Calculated properties

Compound; Space group; Case; experimental value; Method; Remark; Result
rock-salt LuS(110); -; film thickness 7.5 Å; -; DFT-PBEsol; -; electronic density of states near the Fermi level (within about 0.2 eV) 0.444 states/eV per atom
In3GaSe4; Cm; -; -; PBE+D3(BJ); -; ΔH_f -0.49 eV/atom
MgGeN2(11-20); P3m1; film thickness 8.0 Å; -; DFT-PBE; -; E_vac − E_CBM 4.23 eV
GaAl2N3(11-20); P-3m1; film thickness 7.3 Å; -; DFT-PBEsol; -; surface energy σ 2.90 J m⁻²
hcp Ti(11-20); -; film thickness 8.8 Å; Ti (P63/mmc): work function = 4.1 eV (polycrystal, preferred literature value); DFT-PBEsol; -; work function Φ 2.52 eV
hexagonal close-packed Zn; -; neutral interstitial Zn, cell size N_atoms = 36; -; DFT-PBE; -; electronic density of states near the Fermi level (within about 0.4 eV) 0.229 states/eV per atom
Ti3Pd5; P4/mmm; -; -; DFT-PBE; -; calculated bandgap 0.00 eV
CsPbBr3; I4/mcm; -; -; DFT-PBE; -; "a-axis length 8.325 angstrom; unit-cell parameter c 12.15 angstrom"
Pt4SeS7; P3m1; 2D sheet, thickness of 3 layers; -; PBE+D3(BJ); -; "avg. NN distance r_NN 2.399 angstrom; height difference Δz between the highest and lowest atoms 12.21 angstrom; average interlayer spacing 4.778 angstrom"
Ca2Cd6SiGe; P4mm; -; -; PET-MAD-S 1.6 (machine-learned potential); doubtful: the cell and its end members may not have kept one structure; alloy formation enthalpy from the P4/nmm parent compounds CaCd3Si and CaCd3Ge 0.894 meV per atom
wurtzite ZnO; P63mc; (10-10) surface, 11.2 Å film; ionisation energy = 7.82 eV ((10-10) face); HSE06@PBE; -; IP 7.34 eV
WMoSTe3; P3m1; neutral Mo vacancy, cell size N_atoms = 24; -; DFT (r2SCAN); -; calculated energy separation between the highest filled and lowest empty states 0.000 eV
GaF3; Pm-3m; -; GaF3 (R-3c): volume = 11.77 Å³/atom (293 K, diffraction); PET-MAD-S 1.6 (machine-learned potential); -; V/N 13.3 Å³ per atom
Ca2N; R-3m; -; -; r2SCAN+D4; -; calculated bandgap 0.00 eV
HfSnO4; P21/m; -; -; MACE-MPA-0+D3(BJ) (machine-learned potential); -; ΔH_f -2.78 eV/atom
PtPdSi(10-10); P-62m; film thickness 22.2 Å; -; DFT-PBEsol; -; work function Φ 4.96 eV